Formula  Symmetry  Case  Functional  Remark  Result  expt.
Au₆InSn₃  Cmc2₁  neutral C interstitial defect, calculated in a cell of 40 atoms  HSEsol  -  DOS within ~0.4 eV of EF 0.302 states/eV per atom  -
Zr₈CN₇  P4/mmm  neutral vacancy on the N sublattice (site 4 of 4), calculated in a cell of 32 atoms  r2SCAN meta-GGA  -  DOS within ~0.4 eV of EF 0.314 states/eV per atom  -
CsVS₃  P1̄  -  HSE06 hybrid DFT  -  net magnetization 0.20 μB/atom  -
Mg₅In₄Al  P4/mmm  -  DFT-LDA  -  calculated Eg 0.00 eV  -
Co₅CuAl₆  Cmmm  Mn on the Co site (site 3 of 3), with 10% manganese  DFT (PBEsol)  doubtful  net magnetic moment of the simulation cell (spin only) 0.733 Bohr magnetons  -
Rb2Sb2SSe3  P1  As substituting for Se (site 1 of 3), 1 in 12  HSE06 hybrid DFT  -  calculated max. energy gap near EF 1.175 eV; calculated highest occupied to lowest unoccupied eigenvalue gap 0.939 eV; net magnetic moment of the simulation cell (spin only) 1 Bohr magnetons; maximum atom-resolved spin moment 0.323 Bohr magnetons  -
CrRu₃  P6̄m2  (112̄0)-oriented surface, 8.0 Å slab  vdW-DF-cx  -  DOS within ~0.2 eV of EF 1.177 states/eV per atom  -
TaNbN₂  Imm2  (1 0 0)-oriented surface, 8.7 Å slab  r2SCAN+rVV10  -  work function Φ 4.86 eV  -
CaMgAuIn  -  (110) film, about 12 Å thick (on the ordered crystal's own axes), with Zn for the outermost In  DFT (PBEsol)  -  mean nearest-neighbour distance 2.762 angstrom; out-of-plane distance between the outermost atoms 10.85 angstrom; separation between a replacement atom and the closest atom in the rest of the thin film 2.575 angstrom  -
Ag₆NiRh₂Au₃  Cmmm  -  PBEsol+SOC  -  net magnetization 0.10 μB/atom  -
Sc₂Mn₂CSi₂  I4/mmm  -  PET-OMat-S (machine-learned potential)  -  B0 145 GPa  -
Zr₂Ti₃Si₄  P2₁/c  Ge on the Si site (next to 1 Si, 5 Ti and 3 Zr), on 1 of 16 sublattice sites  OFR2  -  DOS within ~0.4 eV of EF 0.619 states/eV per atom  -
In5Al3As8  P222  neutral Al-on-In antisite (site 3 of 4), 32-atom cell  GW (G₀W₀@PBE)  -  calculated max. energy gap near EF 1.134 eV; calculated highest occupied to lowest unoccupied eigenvalue gap 1.134 eV  -
Au₈Zn₂Sn  C2/m  (1 1 0)-oriented surface, 7.7 Å slab  DFT (PBEsol)  -  mean nearest-neighbour distance 2.620 angstrom; distance between the top and bottom atomic planes of the slab 6.375 angstrom; shortest interatomic distance 2.521 angstrom  -
RhAu₃Cu₄  C2/m  (1 0 0)-oriented surface, 10.0 Å slab  HSE06 hybrid DFT  doubtful: it includes the strain energy of another functional's geometry  surface energy per unit area 1.39 J m⁻²  -
CoCu  P4/nmm  -  MEAM (force field)  without LO-TO splitting  top zone-centre optical mode 250 cm-1  -
La6NSe3S2  C2/m  neutral La vacancy (site 2 of 2), 36-atom cell  r2SCAN meta-GGA  -  DOS within ~0.4 eV of EF 0.405 states/eV per atom  -
CaV₂O₅  Pmmn  Cr on the vanadium site, on 1 of 8 sublattice sites  r2SCAN meta-GGA  not the ground state; doubtful  energy of substitution 2.07 eV  -
In₃Ga₃S₂Se₄  P3m1  -  DD-RSH-CAM  -  calculated max. energy gap near EF 1.561 eV; calculated highest occupied to lowest unoccupied eigenvalue gap 1.561 eV  -
Ge₂Si₃C₃  Pm  In on the Ge site (site 2 of 2), on 1 of 8 sublattice sites  PET-OMAD-S (machine-learned potential)  -  energy of substitution 0.23 eV  -
In3Al2P5  Cm  (010) surface, 6.1 Å film  DFT (PBEsol)  -  surface energy per unit area 0.85 J m⁻²  -
WMoSSe₃  P2/m  -  HSE06+D3(BJ)  -  calculated max. energy gap near EF 1.079 eV; calculated highest occupied to lowest unoccupied eigenvalue gap 1.079 eV  -
Na₂MgC₂O₆  R3̄  -  r2SCAN meta-GGA  -  length of lattice vector a 4.923 angstrom; unit-cell edge length c 16.18 angstrom  a = 4.942, c = 16.406 Å (diffraction)
Mg₄Pt₂Ag₅Pd  Cm  -  SCAN+rVV10  -  calculated Eg 0.00 eV  -